Calculated properties

We ran PBEsol on Zr3Se2 in I4/mmm and found that its calculated band gap is 0.00 eV.

We ran PBEsol on Ca₂AuGa₃ in Cm (-2.4% [001] uniaxial strain, lateral dimensions fixed) and found that its calculated band gap is 0.00 eV.

We ran HSE06+D3(BJ) on Sn4ZrS9Te in P3m1 and found that its calculated band gap is 0.00 eV.

When Ca₃GeO₅ in P-43m is calculated with PBEsol, the calculated band gap is 2.57 eV.

We ran HSE06 on CoNbVO₆ in P1 and found that its calculated band gap is 3.32 eV.

We ran PBEsol on ordered MgTe₀.₂₅S₀.₅Se₀.₂₅ in Pmm2 and found that its calculated band gap is 1.62 eV.

We ran HSEsol on AuCuGa in P3m1 and found that its calculated band gap is 0.00 eV.

We ran PBE0 on Cs₂KRhF₆ in Fm-3m and found that its calculated band gap is 5.24 eV.

When GdIr₂Ga₂ in I4/mmm (+1% [001] uniaxial strain) is calculated with PBEsol, the calculated band gap is 0.00 eV.

When Ge₆SiC in P3m1 ((0001) in-plane biaxial strain of -1.5%) is calculated with HSE06, the calculated band gap is 0.00 eV.

When HgGaBr4 in P-1 is calculated with HSE06+D3(BJ), the calculated band gap is 3.42 eV.

We ran MS1 on ordered BaLaAgSe₀.₅S₂.₅ in Cm (in the Sr₂La₂Ag₂SeS₅ lattice) and found that its calculated band gap is 1.35 eV.

We ran GFN1-xTB (tight binding) on ordered Si₀.₁₂₅Ge₀.₈₇₅ in I-42m (remark: doubtful: the gap is so narrow that the bands may be crossed or inverted) and found that its calculated band gap is 0.13 eV.

We ran HSE06 on Ca₃Al₄Cd₂ in P-62m and found that its calculated band gap is 0.00 eV.

We ran r2SCAN0 on In₂TlAl₂Sb₅ in Imm2 (P = 6 GPa) and found that its calculated band gap is 1.85 eV.

When Mo₃SnS₇Te in P3m1 (-0.5% [1-100] uniaxial strain) is calculated with PBEsol, the calculated band gap is 0.00 eV.

When CuHg2AlTe4 in Cm is calculated with HISS, the calculated band gap is 1.14 eV.

We ran HSE06 on ZrTiO4 in C2 (+3% biaxial strain in the (001) plane, other dimensions held) and found that its calculated band gap is 4.45 eV. Measurements on unstrained ZrTiO4 (alloy, Pbcn) find a band gap of 3.65 eV (diffuse reflectance at room temperature).

When ordered Zr₀.₅Ti₀.₅Se₂Br₂ in C2 (in the ZrTiS₄Br₄ lattice) is calculated with r2SCAN+D3(BJ), the calculated band gap is 1.12 eV.

When SrZnInGe₂ in Imm2 is calculated with HISS, the calculated band gap is 0.00 eV.

We ran HISS on NbWB₂ in Pmc2₁ and found that its calculated band gap is 0.00 eV.

We ran LAK on NbW₄Mo in C2/m and found that its calculated band gap is 0.00 eV.

We ran HSE06 on Na₃InI₂Cl₄ in P-1 ((001) in-plane biaxial strain of +2%) and found that its calculated band gap is 3.09 eV.

When NbMo₂C in Cmcm is calculated with LDA, the calculated band gap is 0.00 eV.

When ordered Ga₀.₅Al₀.₅N in I-42d ((001) in-plane biaxial strain of -1.5%) is calculated with GLLB-SC, the calculated band gap is 4.76 eV.

When 2H-WSe₂ (+2.25% equibiaxial strain in (0001), other strain components zero) is calculated with mBEEF, the calculated band gap is 0.99 eV. Experiment gives unstrained WSe2 (P63/mmc) a band gap of 1.2 eV (indirect).

We ran r2SCAN on Sn4Se3Te in R-3m (on the lattice of Pb4Se3Te) and found that its calculated band gap is 0.00 eV.

When CaMn2Sn2 in I4/mmm (on the lattice of BaMn2Sn2) is calculated with SCAN+rVV10, the calculated band gap is 0.00 eV.

When Li₂ZnSiS₄ in I-4 is calculated with mBEEF, the calculated band gap is 4.26 eV. In the lab, Li2ZnSiS4 (orthorhombic) shows a band gap of 3.9 eV.

When Ca₂Co₃Au in R-3m ((10-10) in-plane biaxial strain of +2%) is calculated with HSE06, the calculated band gap is 0.00 eV.

We ran r2SCAN on BeCd₄Se₃Te₂ in Imm2 (P = 3 GPa) and found that its calculated band gap is 1.11 eV.

We ran PBE0-1/3 on NaCuCdS₂ in P3m1 and found that its calculated band gap is 2.64 eV.